Computed values

When Lu2SbO2 (space group I4/mmm) is calculated with DFT-PBEsol (remark: without LO-TO splitting), the top zone-centre optical mode is 575 cm^-1. We ran DFT-PBEsol on scheelite-type barium molybdate (remark: without LO-TO splitting) and found that its top zone-centre optical mode is 886 cm^-1. Measurements on it find a highest zone-centre phonon of 892 cm⁻¹ (spontaneous Raman). When Nb₂Ru₃Sn₂ intermetallic (space group No. 160) is calculated with DFT-PBEsol (remark: without LO-TO splitting), the top zone-centre optical mode is 237 cm^-1. When GeBi₂Te₄ (space group No. 166) (under uniaxial strain of -0.5% in the [0001] direction) is calculated with r2SCAN+rVV10 (remark: without LO-TO splitting), the top zone-centre optical mode is 153 cm^-1. In experiments on unstrained GeBi2Te4 (R-3m), the highest zone-centre phonon is 152 cm⁻¹ (single crystal, 300 K, Raman scattering). We ran DFT-HSE06 on NiGeN₂ (space group No. 194) (remark: without LO-TO splitting) and found that its top zone-centre optical mode is 755 cm^-1. We ran DFT-PBEsol on TiIrMgAl (space group F-43m) (remark: without LO-TO splitting) and found that its top zone-centre optical mode is 371 cm^-1. We ran PET-OMat-S (machine-learned potential) on WNbFe intermetallic (space group No. 74) (remark: without LO-TO splitting) and found that its top zone-centre optical mode is 381 cm^-1. When In3AlAs2Bi2 (space group P3m1) is calculated with DFT-r2SCAN (remark: without LO-TO splitting), the top zone-centre optical mode is 325 cm^-1. When AlBN₂ (space group No. 8) (biaxially strained by +0.75% in the (001) plane) is calculated with r2SCAN+rVV10 (remark: without LO-TO splitting), the top zone-centre optical mode is 1128 cm^-1. When L12 trinickel silicide (uniaxially strained by +2% along [110], zero transverse strain) is calculated with DFT-HSE06 (remark: without LO-TO splitting), the top zone-centre optical mode is 324 cm^-1. When FePSe (space group No. 31) is calculated with MACE-MPA-0 (machine-learned potential) (remark: doubtful: it relaxed to a cell whose proportions differ from the given one's by over 8%; without LO-TO splitting), the top zone-centre optical mode is 338 cm^-1. We ran DFT (LDA) on NaKTeBr₆ (space group No. 149) (remark: without LO-TO splitting) and found that its top zone-centre optical mode is 210 cm^-1. We ran SevenNet-l3i5 (machine-learned potential) on InMgNO (space group No. 26) (remark: without LO-TO splitting) and found that its top zone-centre optical mode is 566 cm^-1. When CdCu₂SiS₂Se₂ (space group No. 42) (pressure: 1 GPa) is calculated with DFT-PBEsol (remark: without LO-TO splitting), the top zone-centre optical mode is 465 cm^-1. When SrCs₂Ge₂Se₂S₂ (space group No. 12) (constrained to the Cs₂SrSn₂Se₂S₂ lattice) is calculated with DFT-r2SCAN (remark: without LO-TO splitting), the top zone-centre optical mode is 318 cm^-1. When barium hexafluorogermanate (BaGeF₆) (space group No. 166) is calculated with DFT-PBEsol (remark: without LO-TO splitting), the top zone-centre optical mode is 600 cm^-1. We ran SG4 on Al2GaB6 (space group R-3m) (remark: without LO-TO splitting) and found that its top zone-centre optical mode is 960 cm^-1. We ran PET-OMAD-S (machine-learned potential) on HfZr₃B₄ (hafnium zirconium boride) (space group No. 8) (remark: without LO-TO splitting) and found that its top zone-centre optical mode is 628 cm^-1. When Na4SrAs2 (space group R-3m) is calculated with DFT-PBEsol (remark: without LO-TO splitting), the top zone-centre optical mode is 225 cm^-1. When AlGa₂PN₂ (space group No. 44) is calculated with DFT-PBEsol (remark: without LO-TO splitting), the top zone-centre optical mode is 605 cm^-1. When In4SSe (space group C2/m) (+2% biaxial strain in the (001) plane) is calculated with vdW-DF-cx (remark: without LO-TO splitting), the top zone-centre optical mode is 178 cm^-1. We ran DFT-r2SCAN on Bi2ScAlO6 (space group R3) (+1.5% biaxial strain in the (0001) plane) (remark: without LO-TO splitting) and found that its top zone-centre optical mode is 695 cm^-1. We ran r2SCAN+D3(BJ)-ATM on shcherbinaite (vanadium pentoxide) ([010], [100] shear strain component = +1.5%) (remark: without LO-TO splitting) and found that its top zone-centre optical mode is 1048 cm^-1. Measurements on unstrained V2O5 (layered V2O5 (PDF 41-1426), Pmmn) find a highest zone-centre phonon of 996 cm⁻¹ (powder, operando Raman spectroscopy). We ran r2SCAN+D3(BJ) on titanium monofluoride (TiF) (space group No. 166) (remark: without LO-TO splitting) and found that its top zone-centre optical mode is 541 cm^-1.